Formula  Symmetry  System  expt.  Functional  Volume per atom [A^3/atom]
Sr2BiAsO2Te3  #8  -  -  r2SCAN  27.3
Ni3AgSn3  Cm  -  -  HSE12s  17.1
TaNb4Ru5  #10  under 5 GPa  -  r2SCAN  15.5
Cu2CdSiSe2Te2  C2  -1% uniaxial strain along [001]  -  HSE06  25.3
Sr4In2Ge2BiAs  #6  -  -  PBEsol  31.0
CaLaIr4As4  #123  under biaxial strain of +4.5% in the (001) plane  -  PBEsol  19.1
yttrium monocarbide  #216  -  -  SOGGA11  20.1
MgCu2SiS2TeSe  #1  -  -  r2SCAN  21.5
Ti6MoCu  #47  -  -  HSE06  16.1
carbon disulfide  #64  under 0.5 GPa  -  rVV10  23.6
Ti2Pt3  Cmcm  -  -  EAM (force field)  15.9
Rh3Cd2In  #123  -  -  SevenNet-0 (machine-learned potential)  16.9
Ta4W5  I4/mmm  -  -  optPBE-vdW  17.0
MgCd  #166  -  MgCd (Pmma): volume 21.31 Å³/atom (diffraction)  r2SCAN  21.7
TaNbTe4  #160  -  -  rVV10  27.9
NbNi2Pt3Al2  #156  -  -  r2SCAN  14.4
YbPd2  Fd-3m  -  -  TPSS  18.1
Ca2PtO4  #65  -  -  r2SCAN  14.5
Nb2VMo  #123  -  -  PBEsol  15.8
TaNb2MoS8  #25  uniaxially strained by +0.5% along [100]  -  r²SCAN+D3(BJ)  19.2
Hg2MgSeTe2  #156  -  -  PET-OMat-S (machine-learned potential)  33.6
H3Se2  P1  at 3 GPa  -  rev-vdW-DF2  13.8
Ti4O5  #87  uniaxially strained by +2% along [001]  -  GFN1-xTB (tight binding)  10.0
NdScOS2  #129  -  -  PBEsol  18.2
NaBaAgHfS4  I-4  -  -  PBEsol  24.9
elpasolite Cs2NaYbF6  -  -  -  HSE06  18.4
Ir4AgCu  #38  -  -  r2SCAN  14.3
Mg3Au4Ga  P4/mmm  -  -  r2SCAN  17.4
Ba5YN6  #12  -  -  PBEsol  20.1
MgLaNi2Ga2  #164  under biaxial strain of +1.6% in the (0001) plane  -  LDA  17.4
PbMgPF  #129  -  -  SCAN+rVV10  19.4
CoPtNi2Si5  #44  -  -  N12  13.1